With PET-OMat-S (machine-learned potential), we obtain for RuPt (space group I41/amd) an average volume per atom of 14.6 Å3/atom.
Calculations on Mg2Pb2SnS5 (space group R3m) (at 2 GPa) with HSE06 yield an average volume per atom of 21.9 Å3/atom.
With r2SCAN+rVV10+SOC, we obtain for HP-Bi2O3 (+1.6% equibiaxial strain in (10-10)) an average volume per atom of 16.0 Å3/atom. In the lab, unstrained Bi2O3 (P-421c) shows a volume of 16.91 Å³/atom (diffraction).
With GGA-PBEsol, we obtain for LaNi2P2 (space group I4/mmm) a c-axis resistivity–mean free path product of 12.46 10⁻¹⁶ Ω m².
With rev-vdW-DF2, we obtain for In2Al2As3Bi (space group R3m) a calculated energy gap of 0.00 eV.
With r²SCAN, we obtain for Sr2AlO3H (space group I4mm) (biaxially strained by +3% in the (110) plane, cell otherwise fixed) a calculated direct band gap of 4.715 eV.
Calculations on Sn5PbTe6 (space group P-31m) with HSE06 yield a bulk modulus B0 of 41 GPa.
Calculations on BaGeP (space group P-6m2) with GGA-PBEsol yield an E_form of -0.64 eV per atom.